Q: What does r2SCAN give for MoNb (Pm-3m, #221)?
A: The bulk modulus B0 is 225 GPa.

Q: What does PBEsol give for TiPbO3 (P4mm, #99)?
A: The bulk modulus B0 is 85 GPa.
In the lab, it shows a bulk modulus of 85.7 GPa (tetragonal perovskite, X-ray diffraction).

Task: estimate the MACE-MPA-0 (machine-learned potential) result for RuAl (P63/mmc, #194).
Answer: bulk modulus B0 175 GPa
In experiments on RuAl (Pm-3m), the bulk modulus is 208 GPa.

Task: estimate the PBEsol result for Nb3Ir (Pm-3n).
Answer: bulk modulus B0 241 GPa

Task: estimate the PET-OMAD-S (machine-learned potential) result for rhombohedral Bi (R-3m).
Answer: bulk modulus B0 34 GPa
As measured, it has a bulk modulus of 31.5 GPa (300 K).

Task: estimate the PBEsol result for cristobalite-type BPO4 (I-4).
Answer: bulk modulus B0 57 GPa
As measured, it has a bulk modulus of 56 GPa (powder, high-pressure X-ray diffraction).

Q: What does PET-OMAD-S (machine-learned potential) give for rocksalt KBr (pressure: 1.5 GPa)?
A: The bulk modulus B0 is 22 GPa.
In experiments on KBr (Fm-3m) at ambient pressure, the bulk modulus is 15.2 GPa (295 K, average of room-temperature measurements in Landolt-Börnstein).

Q: What does PET-OMAD-S (machine-learned potential) give for ordered InP0.75As0.25 (P-43m, #215)?
A: The bulk modulus B0 is 62 GPa.

Q: What does PET-OMAD-S (machine-learned potential) give for Nb2TaHfC4 (I-4m2, #119)?
A: The bulk modulus B0 is 273 GPa.

Task: estimate the PBEsol result for rocksalt MgSe (pressure: 4.5 GPa).
Answer: bulk modulus B0 83 GPa
Experiment gives MgSe (Fm-3m) a bulk modulus of 62.8 GPa (powder, energy-dispersive X-ray diffraction under pressure).

Q: What does PET-OMAD-S (machine-learned potential) give for ordered Zn0.5Cd0.5Te (P-4m2, #115)?
A: The bulk modulus B0 is 42 GPa.

Q: What does PET-OMAD-S (machine-learned potential) give for CuBr (P63mc, #186)?
A: The bulk modulus B0 is 54 GPa.
In experiments on CuBr (F-43m), the bulk modulus is 36.6 GPa (powder, high-pressure neutron diffraction).

Task: estimate the LDA result for K2HCl (P4/mmm, #123).
Answer: bulk modulus B0 21 GPa

Task: estimate the PBEsol result for Al4AsN3 (P-43m).
Answer: bulk modulus B0 147 GPa

Task: estimate the PBEsol result for ScAu (Pm-3m).
Answer: bulk modulus B0 117 GPa

Task: estimate the PET-MAD-S 1.6 (machine-learned potential) result for MgGeN2 (R3m, #160).
Answer: bulk modulus B0 136 GPa

Task: estimate the PBEsol result for Heusler SnNi2Sc.
Answer: bulk modulus B0 144 GPa

Q: What does PET-OMAD-S (machine-learned potential) give for KYS2 (R-3m)?
A: The bulk modulus B0 is 44 GPa.

Task: estimate the PET-OMat-S (machine-learned potential) result for MoNb3N4 (P-6m2, #187).
Answer: bulk modulus B0 320 GPa

Q: What does PBEsol give for ZnO (F-43m, #216)?
A: The bulk modulus B0 is 145 GPa.
Experiment gives ZnO (P63mc) a bulk modulus of 141.4 GPa.

Task: estimate the PET-OMAD-S (machine-learned potential) result for K4IF3 (Pm-3m).
Answer: bulk modulus B0 20 GPa

Q: What does PBEsol give for rocksalt BaTe?
A: The bulk modulus B0 is 32 GPa.
Experimentally, it has a bulk modulus of 35.8 GPa.

Task: estimate the PBEsol result for rock-salt TaC (Fm-3m).
Answer: bulk modulus B0 347 GPa
In experiments on it, the bulk modulus is 330 GPa.

Q: What does PBEsol give for TaTi2B6 (R-3m)?
A: The bulk modulus B0 is 285 GPa.